Relaxed structures from a DFT study of interstitial Ru in LaAlO3 (R-3c)

They can include metastable forms and reference structures, such as a clean host or a free molecule. Learned potentials proposed many of the starting structures, and made any amorphous part.

A periodic cell (Al16La16O48Ru, charge +2, atomic moments summing to 1.9 μB), relaxed in r2SCAN with forces of up to 0.18 eV/Å left:
81
Lattice="-5.3688 3.0997 8.7405 -5.3688 -3.0997 -8.7405 0 -6.1993 8.7405" pbc="T T T"
La -5.354 -3.099 -5.449
Al -5.373 -6.177 -4.354
Al -8.035 -1.571 -4.369
O -5.305 -4.621 -3.286
O -4.102 -2.206 -3.31
O -6.817 -2.397 -3.2
Al -5.424 -3.107 -2.249
La -2.229 -1.268 -1.438
O -3.909 -3.832 -1.18
La -5.359 -6.194 -1.083
La -8.066 -1.556 -1.084
O -5.483 -1.521 -1.118
O -6.606 -3.981 -1.011
Ru -4.019 -2.323 0.008
O -1.434 -0.667 1.028
O -5.339 -7.712 1.053
O -4.138 -5.323 1.065
O -8.137 -3.079 1.083
O -2.556 -3.126 1.134
O -6.808 -0.687 1.059
O -6.866 -5.511 1.232
O -9.499 -0.803 1.207
O -4.131 -0.816 1.196
La -5.812 -3.38 1.455
Al -5.361 -6.265 2.219
Al -8.104 -1.512 2.213
Al -2.616 -1.541 2.266
O -3.92 -6.926 3.191
O -1.222 -2.252 3.217
O -6.597 -7.118 3.344
La -2.683 -4.652 3.283
O -3.938 -2.442 3.327
O -6.684 -2.241 3.312
O -8.11 -0.014 3.311
La -5.378 0.004 3.308
O -2.734 -0.027 3.303
La -8.146 -4.684 3.37
O -5.434 -4.722 3.397
O -9.311 -2.416 3.355
Al -5.358 -3.099 4.447
O -8.013 -6.171 5.433
O -2.607 -6.125 5.361
O -1.443 -3.729 5.414
La -8.028 -1.552 5.449
O -5.299 -1.535 5.447
O -6.725 0.694 5.445
O -4.097 0.869 5.403
La -5.359 -6.196 5.474
O -6.809 -3.759 5.454
La -2.688 -1.548 5.465
O -9.489 -3.937 5.551
O -4.121 -3.922 5.566
Al -2.679 -4.582 6.538
Al -5.304 -0.036 6.544
Al -8.037 -4.637 6.585
O -1.174 -5.336 7.525
O -6.605 -5.34 7.573
O -3.909 -0.744 7.551
O -9.254 -5.511 7.73
O -3.901 -5.525 7.692
O -8.101 -3.109 7.689
La -5.361 -3.092 7.654
O -2.7 -3.135 7.705
O -6.6 -0.861 7.698
O -5.271 1.532 7.673
Al -5.416 -6.119 8.725
Al -2.736 -1.581 8.723
Al -10.673 -6.167 8.774
Al -7.993 -1.627 8.773
La -8.045 -4.655 9.846
La -2.681 -4.653 9.842
O -5.306 -4.638 9.81
O -4.154 -2.235 9.768
La -5.341 0.009 9.84
O -6.803 -2.407 9.925
Al -5.37 -3.111 10.913
O -3.919 -3.809 11.948
O -6.599 -3.987 12.044
O -5.396 -1.577 12.065
Al -8.051 -4.648 13.05
La -5.262 -3.063 14.128

A periodic cell (Al16La16O48Ru, charge +4), relaxed in r2SCAN with forces of up to 0.17 eV/Å left:
81
Lattice="-5.3688 3.0997 8.7405 -5.3688 -3.0997 -8.7405 0 -6.1993 8.7405" pbc="T T T"
La -5.402 -3.094 -5.469
Al -8.051 -1.543 -4.335
O -3.973 -2.563 -3.421
O -6.659 -2.407 -3.337
O -5.345 -4.794 -3.121
Al -5.37 -3.076 -2.194
Ru -2.401 -2.53 -2.154
O -3.786 -3.571 -1.202
O -5.356 -1.398 -1.202
La -5.399 -6.182 -1.073
La -8.003 -1.525 -1.105
O -6.6 -3.794 -1.001
La -2.824 -0.859 -0.48
Al -8.055 -4.586 0.005
Al -2.692 -4.624 -0.009
Al -5.357 -9.147 0.093
O -9.489 -0.98 0.849
O -6.748 -5.533 1.025
O -4.085 -5.263 1.038
O -6.795 -0.792 1.003
O -2.549 -3.033 1.104
O -5.168 -7.72 1.193
O -7.975 -3.168 1.215
La -5.44 -3.067 1.17
O -4.201 -0.806 1.248
O -1.302 -0.639 1.246
Al -8.103 -1.523 2.108
Al -5.365 -6.14 2.195
Al -2.674 -1.562 2.33
O -8.25 0.133 2.963
O -5.519 -4.569 3.193
La -2.687 -4.588 3.219
La -5.33 -0.004 3.196
O -6.726 -6.971 3.266
La -8.066 -4.659 3.251
O -3.988 -2.393 3.3
O -9.439 -2.274 3.253
O -6.685 -2.175 3.322
O -2.778 0.039 3.294
O -4.041 -6.755 3.404
O -1.35 -2.241 3.403
Al -5.316 -3.132 4.378
Al -0.039 -3.147 4.367
O -6.661 0.34 5.068
O -3.973 -4.168 5.343
O -9.392 -4.018 5.322
La -8.109 -1.877 5.27
La -5.411 -6.175 5.448
O -1.354 -4.062 5.446
La -2.615 -1.513 5.444
O -7.949 -6.25 5.52
O -6.692 -3.878 5.478
O -4.015 0.814 5.512
O -5.074 -1.719 5.573
O -2.545 -6.824 5.767
Al -8.107 -4.69 6.541
Al -5.223 -0.142 6.478
Al -2.697 -4.475 6.627
O -5.995 1.381 7.32
O -6.755 -0.944 7.44
O -2.763 -2.89 7.497
O -9.519 -5.532 7.551
O -8.278 -3.088 7.582
O -6.793 -5.3 7.712
O -4.099 -5.204 7.721
La -5.388 -3.104 7.658
O -4.028 -0.561 7.78
O -1.407 -5.191 7.857
Al -5.523 -6.118 8.754
O -6.739 -2.362 9.713
La -8.054 -4.574 9.763
O -4.045 -2.339 9.805
La -5.371 0.007 9.849
O -5.407 -4.663 9.921
La -2.727 -4.419 10.014
Al -5.423 -3.062 10.914
O -5.458 -1.474 11.896
O -6.756 -3.785 12.035
O -4.047 -3.775 12.078
Al -8.098 -4.679 12.877
La -5.371 -3.119 14.159

A periodic cell (Al16La16O48Ru, charge +4, atomic moments summing to 1.9 μB), relaxed in r2SCAN with forces of up to 0.16 eV/Å left:
81
Lattice="-5.3688 3.0997 8.7405 -5.3688 -3.0997 -8.7405 0 -6.1993 8.7405" pbc="T T T"
La -5.393 -3.09 -5.484
Al -8.039 -1.543 -4.332
O -3.907 -2.665 -3.435
O -6.587 -2.4 -3.372
O -5.339 -4.817 -3.089
Al -5.364 -3.088 -2.164
O -5.381 -1.382 -1.218
La -5.421 -6.204 -1.063
O -3.842 -3.493 -1.083
La -7.987 -1.522 -1.092
O -6.647 -3.779 -1.021
La -2.826 -0.888 -0.494
Al -8.056 -4.597 0.011
Al -2.721 -4.613 -0.014
Al -5.364 -9.172 0.083
O -9.462 -0.949 0.869
O -6.729 -5.523 1.012
O -6.77 -0.81 1.015
O -4.057 -5.288 1.076
O -2.521 -3.043 1.125
O -5.182 -7.727 1.175
O -7.983 -3.17 1.217
La -5.431 -3.073 1.155
O -4.187 -0.798 1.235
O -1.301 -0.651 1.25
Al -8.093 -1.523 2.115
Al -5.374 -6.147 2.192
Al -2.671 -1.555 2.331
O -8.183 0.14 2.995
O -6.758 -6.961 3.241
La -8.07 -4.693 3.243
O -5.52 -4.575 3.197
La -2.701 -4.571 3.217
La -5.33 -0.038 3.176
O -4.006 -2.387 3.278
O -9.455 -2.261 3.25
O -6.704 -2.192 3.329
O -2.777 0.036 3.308
O -4.098 -6.799 3.413
O -1.367 -2.243 3.429
Al -0.053 -3.159 4.371
Al -5.324 -3.123 4.37
O -6.507 0.596 5.064
O -3.974 -4.12 5.342
O -9.393 -4.038 5.308
La -8.127 -1.938 5.259
O -1.356 -4.077 5.446
O -7.929 -6.25 5.52
La -5.411 -6.152 5.461
O -6.685 -3.874 5.496
O -5.093 -1.661 5.531
La -2.61 -1.505 5.457
O -3.926 0.81 5.583
O -2.646 -6.795 5.75
Al -8.115 -4.705 6.545
Al -5.172 -0.115 6.496
Ru -7.736 0.51 6.493
Al -2.708 -4.493 6.622
O -6.8 -0.98 7.332
O -5.96 1.344 7.415
O -9.527 -5.541 7.542
O -2.759 -2.91 7.505
O -8.322 -3.087 7.578
La -5.381 -3.1 7.64
O -6.813 -5.294 7.733
O -4.109 -5.215 7.717
O -1.408 -5.213 7.837
O -4.063 -0.617 7.815
Al -5.521 -6.111 8.754
O -6.706 -2.333 9.649
La -8.054 -4.564 9.758
O -4.019 -2.362 9.83
O -5.416 -4.656 9.921
La -5.368 0.027 9.859
La -2.737 -4.449 10.012
Al -5.423 -3.055 10.909
O -5.462 -1.462 11.881
O -6.817 -3.701 11.986
O -4.088 -3.801 12.112
Al -8.096 -4.624 12.851
La -5.391 -3.144 14.174

A periodic cell (Al16La16O48Ru), relaxed in r2SCAN with forces of up to 0.14 eV/Å left:
81
Lattice="-5.3688 3.0997 8.7405 -5.3688 -3.0997 -8.7405 0 -6.1993 8.7405" pbc="T T T"
La -5.382 -3.11 -5.45
O -5.323 -4.591 -3.363
O -4.082 -2.196 -3.292
O -6.792 -2.378 -3.223
Al -5.385 -3.109 -2.211
La -2.328 -1.335 -1.382
O -3.964 -4.007 -1.255
O -5.561 -1.504 -1.153
La -5.358 -6.179 -1.085
O -6.655 -4.009 -1.079
La -8.054 -1.563 -1.088
Ru -4.026 -2.326 -0.002
O -5.31 -7.696 1.015
O -8.11 -3.054 1.035
O -4.112 -5.332 1.106
O -2.492 -3.148 1.15
O -6.793 -0.663 1.099
O -1.399 -0.646 1.074
O -6.848 -5.503 1.196
O -9.479 -0.781 1.184
O -4.09 -0.646 1.25
La -5.723 -3.317 1.378
Al -5.371 -6.257 2.204
Al -8.102 -1.521 2.202
Al -2.669 -1.543 2.208
O -3.952 -6.945 3.204
O -1.262 -2.276 3.219
O -6.63 -7.136 3.285
La -8.125 -4.677 3.326
La -2.696 -4.642 3.254
O -9.345 -2.452 3.29
O -3.972 -2.458 3.289
O -6.71 -2.266 3.308
O -8.146 -0.042 3.333
La -5.371 -0.014 3.278
O -5.468 -4.732 3.397
O -2.731 -0.062 3.36
Al -5.369 -3.099 4.429
Al -0.016 -3.082 4.373
Al -2.669 1.528 4.364
O -2.588 -6.12 5.34
O -7.994 -6.144 5.384
O -5.279 -1.512 5.406
La -2.676 -1.54 5.445
O -6.714 0.713 5.43
O -4.077 0.901 5.449
La -5.362 -6.212 5.483
O -9.476 -3.91 5.537
O -4.103 -3.908 5.534
O -6.789 -3.738 5.488
O -1.426 -3.715 5.452
La -8.048 -1.537 5.46
Al -2.684 -4.595 6.533
Al -5.321 -0.032 6.535
Al -8.04 -4.642 6.575
O -1.206 -5.348 7.541
O -3.942 -5.522 7.631
O -6.634 -5.367 7.583
O -6.629 -0.89 7.64
O -3.945 -0.772 7.554
O -9.29 -5.55 7.66
O -8.102 -3.168 7.736
O -2.744 -3.155 7.722
La -5.381 -3.112 7.652
O -5.311 1.501 7.703
Al -5.384 -6.165 8.734
Al -8.039 -1.586 8.744
Al -2.735 -1.579 8.72
Al -10.689 -6.173 8.757
O -5.32 -4.583 9.741
La -2.697 -4.674 9.824
La -8.039 -4.642 9.827
O -4.133 -2.201 9.819
La -5.366 0.01 9.828
O -6.788 -2.384 9.894
Al -5.383 -3.111 10.903
O -3.948 -3.841 11.943
O -6.634 -4.013 11.989
O -5.432 -1.609 12.094
Al -8.054 -4.652 13.049
La -5.3 -3.076 14.153

A periodic cell (Al16La16O48Ru, charge +1, atomic moments summing to 1 μB), relaxed in r2SCAN with forces of up to 0.27 eV/Å left:
81
Lattice="-5.3688 3.0997 8.7405 -5.3688 -3.0997 -8.7405 0 -6.1993 8.7405" pbc="T T T"
La -5.364 -3.104 -5.465
O -5.315 -4.596 -3.357
O -4.088 -2.192 -3.291
O -6.794 -2.368 -3.212
Al -5.407 -3.122 -2.246
La -2.291 -1.308 -1.414
O -3.957 -3.946 -1.225
La -5.365 -6.186 -1.085
O -6.648 -4.009 -1.075
La -8.064 -1.563 -1.086
O -5.515 -1.539 -1.109
Ru -4.028 -2.327 -0.001
O -5.312 -7.694 1.015
O -8.116 -3.056 1.038
O -4.116 -5.318 1.101
O -2.538 -3.113 1.106
O -6.793 -0.662 1.093
O -1.406 -0.645 1.071
O -6.852 -5.505 1.2
O -9.48 -0.782 1.183
O -4.098 -0.707 1.221
La -5.762 -3.341 1.408
Al -5.371 -6.259 2.205
Al -8.105 -1.519 2.203
Al -2.648 -1.53 2.243
O -3.95 -6.943 3.201
O -1.26 -2.285 3.209
O -6.627 -7.139 3.288
La -8.135 -4.68 3.333
La -2.696 -4.645 3.261
O -3.967 -2.461 3.287
O -9.345 -2.449 3.293
O -6.712 -2.266 3.31
O -8.142 -0.04 3.333
La -5.381 -0.014 3.283
O -5.467 -4.734 3.399
O -2.74 -0.057 3.354
Al -5.369 -3.1 4.432
Al -0.015 -3.084 4.372
Al -2.671 1.53 4.365
O -2.588 -6.117 5.337
O -7.999 -6.145 5.384
O -1.429 -3.712 5.448
O -5.282 -1.513 5.405
O -6.711 0.713 5.427
O -4.077 0.897 5.446
La -5.361 -6.206 5.476
O -9.475 -3.912 5.535
O -4.104 -3.91 5.536
O -6.79 -3.74 5.49
La -8.041 -1.539 5.454
La -2.693 -1.548 5.461
Al -2.684 -4.593 6.533
Al -5.318 -0.034 6.535
Al -8.041 -4.643 6.573
O -1.201 -5.346 7.537
O -3.938 -5.535 7.636
O -6.631 -5.381 7.574
La -5.366 -3.1 7.641
O -6.63 -0.89 7.645
O -3.944 -0.77 7.555
O -9.286 -5.549 7.665
O -8.11 -3.162 7.728
O -2.741 -3.157 7.723
O -5.306 1.502 7.701
Al -5.402 -6.131 8.734
Al -8.021 -1.621 8.744
Al -2.737 -1.581 8.719
Al -10.686 -6.171 8.758
O -5.313 -4.59 9.749
La -8.053 -4.654 9.836
La -2.692 -4.668 9.822
O -4.136 -2.204 9.815
La -5.355 0.009 9.825
O -6.792 -2.371 9.904
Al -5.382 -3.109 10.904
O -3.948 -3.839 11.944
O -6.634 -4.012 11.989
O -5.426 -1.608 12.094
Al -8.054 -4.651 13.046
La -5.29 -3.071 14.146

A periodic cell (Al16La16O48Ru, charge +3, atomic moments summing to 0.9 μB), relaxed in r2SCAN with forces of up to 0.26 eV/Å left:
81
Lattice="-5.3688 3.0997 8.7405 -5.3688 -3.0997 -8.7405 0 -6.1993 8.7405" pbc="T T T"
La -5.379 -3.095 -5.457
Al -2.739 -1.554 -4.324
O -5.257 -4.571 -3.354
O -4.17 -2.079 -3.261
O -6.824 -2.365 -3.18
Al -5.344 -3.059 -2.204
O -3.703 -3.842 -1.245
La -5.383 -6.228 -1.084
La -8.032 -1.558 -1.09
La -3.118 -0.82 -1.082
O -6.469 -4.003 -1.029
O -5.467 -1.55 -0.988
Al -8.008 -4.646 -0.024
Al -0.063 -0.008 0.031
Al -5.572 0.035 0.108
O -2.432 -3.082 0.865
O -5.297 -7.676 1.008
O -8.007 -3.069 1.026
O -4.17 -5.213 1.098
La -5.423 -3.084 1.12
O -4.161 -0.767 1.15
O -6.867 -0.673 1.147
O -1.499 -0.536 1.083
O -6.821 -5.462 1.201
O -9.539 -0.844 1.187
Al -5.371 -6.186 2.184
Al -8.082 -1.569 2.206
Al -2.668 -1.513 2.151
O -3.921 -2.524 3.126
O -3.938 -6.917 3.196
O -6.643 -2.306 3.227
O -1.243 -2.273 3.164
O -6.635 -7.122 3.286
La -8.048 -4.671 3.286
La -2.696 -4.672 3.303
O -9.307 -2.497 3.286
La -5.356 -0.007 3.266
O -5.466 -4.713 3.368
O -8.162 -0.068 3.402
O -2.786 -0.059 3.371
Al -5.327 -3.098 4.341
Al -10.721 -3.097 4.363
Al -2.709 1.548 4.384
O -5.17 -1.494 5.289
La -5.49 -6.154 5.378
O -7.983 -6.135 5.371
O -2.638 -6.093 5.423
O -1.368 -3.704 5.416
La -8.064 -1.701 5.358
La -2.604 -1.533 5.404
O -9.462 -3.915 5.543
O -4.038 -3.854 5.462
O -6.745 -3.753 5.524
O -4.149 0.989 5.465
O -6.861 0.55 5.695
Al -2.625 -4.47 6.46
Al -5.152 -0.12 6.466
Al -8.094 -4.696 6.593
O -3.791 -0.727 7.495
O -9.416 -5.706 7.604
O -6.735 -5.441 7.628
O -1.304 -5.351 7.551
O -4.138 -5.245 7.66
La -5.306 -3.217 7.65
O -2.664 -3.096 7.677
O -6.423 -1.281 7.657
Ru -7.365 0.35 7.65
O -8.225 -3.282 7.809
O -5.564 1.277 7.809
Al -8.074 -1.8 8.842
O -5.407 -4.634 9.847
O -4.131 -2.244 9.781
La -8.127 -4.716 9.902
La -2.68 -4.531 9.931
O -6.879 -2.469 10.027
La -5.255 -0.079 9.955
Al -5.409 -3.143 10.967
O -3.937 -3.832 11.937
O -5.425 -1.612 12.083
O -6.606 -4.073 12.185
La -5.374 -3.061 14.194

A periodic cell (Al16La16O48Ru, charge +3, atomic moments summing to 2.8 μB), relaxed in r2SCAN with forces of up to 0.30 eV/Å left:
81
Lattice="-5.3688 3.0997 8.7405 -5.3688 -3.0997 -8.7405 0 -6.1993 8.7405" pbc="T T T"
La -5.349 -3.098 -5.456
Al -5.375 -6.179 -4.36
Al -8.033 -1.569 -4.364
O -5.322 -4.626 -3.298
O -4.1 -2.212 -3.305
O -6.809 -2.37 -3.175
Al -5.424 -3.132 -2.269
La -2.192 -1.246 -1.468
O -3.915 -3.833 -1.183
La -5.362 -6.207 -1.089
O -5.405 -1.569 -1.058
La -8.08 -1.547 -1.087
O -6.603 -3.97 -1.006
Ru -4.023 -2.325 0.012
O -1.437 -0.678 1.022
O -5.342 -7.716 1.059
O -4.137 -5.316 1.055
O -8.138 -3.087 1.093
O -2.635 -3.079 1.076
O -6.795 -0.704 1.051
O -6.866 -5.513 1.232
O -9.493 -0.806 1.197
O -4.124 -0.813 1.202
La -5.843 -3.399 1.481
Al -5.358 -6.27 2.217
Al -8.106 -1.507 2.213
Al -2.615 -1.516 2.286
O -3.923 -6.924 3.194
O -1.23 -2.278 3.193
O -6.598 -7.11 3.349
La -2.67 -4.658 3.3
O -9.318 -2.405 3.349
O -3.94 -2.435 3.323
O -6.69 -2.244 3.32
O -8.102 -0.007 3.3
La -5.381 0.017 3.324
O -2.717 -0.021 3.315
La -8.167 -4.698 3.386
O -5.429 -4.72 3.392
Al -5.355 -3.097 4.453
O -8.025 -6.173 5.435
O -2.61 -6.126 5.364
O -1.442 -3.737 5.409
La -8.026 -1.564 5.434
O -6.719 0.696 5.437
O -4.09 0.857 5.408
La -5.368 -6.189 5.457
O -9.482 -3.927 5.549
O -6.801 -3.776 5.453
O -5.307 -1.541 5.458
La -2.692 -1.549 5.471
O -4.117 -3.924 5.563
Al -2.681 -4.577 6.541
Al -5.303 -0.04 6.544
Al -8.035 -4.642 6.585
O -1.172 -5.333 7.524
O -6.601 -5.377 7.562
La -5.359 -3.09 7.647
O -3.915 -0.742 7.56
O -9.258 -5.504 7.73
O -3.902 -5.531 7.702
O -8.082 -3.117 7.684
O -2.697 -3.13 7.698
O -6.614 -0.842 7.707
O -5.269 1.54 7.665
Al -5.416 -6.095 8.743
Al -2.739 -1.584 8.719
Al -10.67 -6.163 8.779
Al -7.992 -1.652 8.755
La -8.051 -4.657 9.849
O -5.327 -4.629 9.812
La -2.677 -4.639 9.847
O -4.151 -2.243 9.767
La -5.329 -0.002 9.845
O -6.808 -2.37 9.937
Al -5.374 -3.106 10.913
O -3.927 -3.821 11.949
O -6.608 -3.972 12.043
O -5.382 -1.576 12.063
Al -8.053 -4.65 13.045
La -5.241 -3.053 14.111

A periodic cell (Al16La16O48Ru, charge +5, atomic moments summing to 0.9 μB), relaxed in r2SCAN with forces of up to 0.39 eV/Å left:
81
Lattice="-5.3688 3.0997 8.7405 -5.3688 -3.0997 -8.7405 0 -6.1993 8.7405" pbc="T T T"
La -5.411 -3.143 -5.54
O -4.22 -2.223 -3.573
O -5.453 -4.652 -3.267
O -6.896 -2.411 -3.133
Al -5.37 -3.053 -2.443
O -3.596 -3.697 -1.494
La -2.36 -1.314 -1.315
O -5.076 -1.491 -1.226
La -5.339 -6.204 -1.137
La -8.098 -1.529 -1.099
O -6.033 -3.657 -0.786
Al -5.338 -9.231 -0.005
Ru -4.304 -2.824 -0.014
O -4.156 -4.75 0.744
O -2.553 -2.962 0.85
O -5.317 -7.594 1.003
O -4.176 -1.164 1.004
O -6.81 -0.865 0.986
O -1.46 -0.591 1.031
O -8.247 -3.15 1.155
O -9.524 -0.772 1.164
O -6.924 -5.501 1.295
La -6.026 -3.355 1.709
Al -8.175 -1.464 2.203
Al -2.686 -1.549 2.199
Al -5.487 -6.305 2.293
O -3.884 -6.806 3.041
O -1.304 -2.301 3.149
O -2.83 -0.036 3.236
O -8.065 0.069 3.201
La -2.669 -4.661 3.322
O -3.992 -2.481 3.29
O -6.621 -7.17 3.391
O -5.434 -4.762 3.428
O -9.388 -2.296 3.358
O -6.749 -2.167 3.431
La -5.412 0.049 3.371
La -8.251 -4.73 3.462
Al -2.713 -7.723 4.295
Al -0.038 -3.082 4.364
Al -2.719 1.51 4.388
Al -5.335 -3.107 4.515
O -2.727 -6.183 5.436
O -1.433 -3.832 5.352
La -8.003 -1.601 5.367
La -2.727 -1.581 5.414
O -4.153 0.859 5.387
O -8.051 -6.191 5.453
La -5.371 -6.166 5.456
O -9.468 -3.898 5.531
O -6.766 -3.826 5.484
O -5.28 -1.558 5.493
O -6.806 0.673 5.506
O -4.084 -3.911 5.595
Al -8.041 -4.663 6.591
Al -2.643 -4.589 6.56
Al -5.294 -0.035 6.565
O -1.193 -5.356 7.511
O -3.742 -0.692 7.537
O -6.594 -5.452 7.582
La -5.339 -3.191 7.636
O -2.513 -3.001 7.639
O -9.281 -5.487 7.713
O -8.053 -3.14 7.707
O -5.329 1.533 7.669
O -3.87 -5.39 7.818
O -6.415 -0.944 7.762
Al -5.379 -6.194 8.745
Al -7.818 -1.642 8.679
Al -2.84 -1.641 8.823
O -4.234 -2.364 9.697
La -8.034 -4.72 9.833
La -5.355 0.015 9.85
O -5.372 -4.786 9.932
La -2.695 -4.627 9.863
O -6.882 -2.427 9.992
Al -5.406 -3.136 10.941
O -3.933 -3.801 11.956
O -5.344 -1.538 12.006
O -6.6 -3.915 12.143
La -5.328 -3.077 14.168

A periodic cell (Al16La16O48Ru, charge +5, atomic moments summing to 2.8 μB), relaxed in r2SCAN with forces of up to 0.48 eV/Å left:
81
Lattice="-5.3688 3.0997 8.7405 -5.3688 -3.0997 -8.7405 0 -6.1993 8.7405" pbc="T T T"
La -5.4 -3.089 -5.486
Al -8.041 -1.545 -4.333
O -3.873 -2.647 -3.428
O -6.583 -2.399 -3.37
O -5.314 -4.799 -3.091
Al -5.367 -3.086 -2.158
O -5.377 -1.382 -1.214
La -5.428 -6.217 -1.06
O -3.806 -3.468 -1.109
La -7.988 -1.521 -1.085
O -6.637 -3.789 -1.019
La -2.861 -0.927 -0.476
Al -8.054 -4.6 0.015
Al -2.726 -4.612 -0.008
Al -5.376 -9.173 0.079
O -9.469 -0.947 0.873
O -6.732 -5.518 1.019
O -6.764 -0.803 1.026
O -4.068 -5.294 1.06
O -2.532 -3.041 1.123
O -5.202 -7.73 1.181
O -7.983 -3.165 1.215
La -5.443 -3.089 1.158
O -4.174 -0.776 1.237
O -1.314 -0.66 1.243
Al -8.094 -1.524 2.117
Al -5.379 -6.144 2.192
Al -2.66 -1.557 2.341
O -8.19 0.136 3.004
O -6.762 -6.952 3.247
La -8.074 -4.69 3.236
O -5.515 -4.569 3.197
La -2.699 -4.572 3.219
O -9.455 -2.265 3.249
La -5.323 -0.039 3.162
O -4.011 -2.368 3.284
O -6.706 -2.192 3.334
O -2.766 0.038 3.305
O -4.106 -6.793 3.408
O -1.362 -2.241 3.434
Al -0.051 -3.158 4.369
Al -5.325 -3.122 4.373
O -6.535 0.558 5.067
O -9.389 -4.037 5.307
La -8.145 -1.968 5.253
O -3.976 -4.122 5.353
O -7.943 -6.255 5.525
La -5.426 -6.153 5.451
O -1.346 -4.067 5.456
O -6.687 -3.886 5.49
O -5.114 -1.663 5.544
La -2.594 -1.523 5.461
O -3.935 0.801 5.571
O -2.629 -6.792 5.75
Al -8.114 -4.705 6.546
Al -5.15 -0.118 6.511
Ru -7.709 0.527 6.466
Al -2.701 -4.505 6.626
O -6.799 -0.943 7.317
O -5.965 1.355 7.398
O -9.53 -5.523 7.547
O -2.754 -2.92 7.515
O -8.303 -3.061 7.563
O -6.814 -5.291 7.731
O -4.1 -5.239 7.724
La -5.37 -3.101 7.658
O -1.422 -5.24 7.839
O -4.054 -0.618 7.819
Al -5.529 -6.102 8.751
O -6.709 -2.329 9.644
La -8.07 -4.565 9.745
O -4.018 -2.362 9.835
O -5.422 -4.653 9.919
La -5.362 0.014 9.874
La -2.73 -4.449 9.999
Al -5.426 -3.055 10.908
O -5.459 -1.466 11.887
O -6.812 -3.714 11.989
O -4.086 -3.807 12.104
Al -8.111 -4.607 12.833
La -5.377 -3.116 14.164

A periodic cell (Al16La16O48Ru, charge +6, atomic moments summing to 1.9 μB), relaxed in r2SCAN with forces of up to 0.14 eV/Å left:
81
Lattice="-5.3688 3.0997 8.7405 -5.3688 -3.0997 -8.7405 0 -6.1993 8.7405" pbc="T T T"
La -5.292 -3.115 -5.5
Al -2.737 -1.567 -4.341
O -4.288 -2.283 -3.398
O -7.383 -2.666 -3.339
O -5.194 -4.708 -3.23
Al -5.214 -3.177 -2.08
O -5.464 -1.601 -1.166
O -3.817 -3.79 -1.12
La -8.05 -1.523 -1.083
La -5.152 -6.356 -0.96
O -6.513 -4.044 -0.983
La -2.715 -1.53 -1.006
Al -5.395 -0.039 -0.061
Al -7.912 -4.733 0.119
O -8.104 -3.091 0.931
O -4.094 -5.423 1.002
O -6.835 -0.707 0.979
O -5.385 -7.758 1.079
La -5.341 -3.159 1.076
O -1.434 -0.746 1.095
O -2.723 -3.148 1.239
O -4.155 -0.914 1.158
O -9.484 -0.819 1.174
O -6.774 -5.459 1.314
Al -8.067 -1.586 2.121
Al -5.314 -6.219 2.221
Al -2.65 -1.578 2.192
La -5.672 0.116 2.965
O -6.563 -2.346 3.097
O -3.883 -6.968 3.161
O -2.91 0.076 3.222
La -2.615 -4.779 3.259
La -7.998 -4.58 3.283
O -5.17 -4.609 3.299
O -9.245 -2.4 3.304
O -1.232 -2.256 3.317
O -8.054 -0.039 3.303
O -6.493 -7.077 3.425
O -3.851 -2.093 3.648
Al -8.017 -7.522 4.227
Al -10.581 -3.165 4.297
Al -5.34 -3.132 4.376
Ru -3.725 -0.57 4.875
O -4.47 1.085 5.105
O -5.469 -1.357 5.262
O -1.273 -4.096 5.391
O -6.725 -3.785 5.39
O -8.009 -6.213 5.45
La -5.301 -6.161 5.479
O -2.777 -6.237 5.466
O -9.385 -3.944 5.494
La -8.079 -1.591 5.459
O -4.039 -3.837 5.621
O -6.985 0.717 5.662
La -2.046 -2.106 5.844
Al -8 -4.665 6.541
Al -2.7 -4.812 6.615
Al -5.606 0.075 6.642
O -3.884 -0.665 6.918
O -6.608 -5.394 7.542
O -1.28 -5.511 7.602
O -9.308 -5.486 7.7
O -3.954 -5.539 7.736
La -5.38 -3.166 7.676
O -8.015 -3.121 7.653
O -5.312 1.496 7.691
O -2.553 -3.225 7.782
O -6.538 -0.892 7.805
Al -8.003 -1.57 8.782
Al -5.365 3.055 8.764
O -4.141 -2.199 9.576
La -2.648 -4.671 9.783
La -8.081 -4.639 9.798
O -5.366 -4.638 9.786
O -6.796 -2.4 9.937
La -5.369 -0.006 9.901
Al -5.323 -3.057 10.873
O -3.809 -3.693 11.78
O -5.28 -1.537 11.951
O -6.591 -3.903 12.129
La -5.404 -3.004 14.234
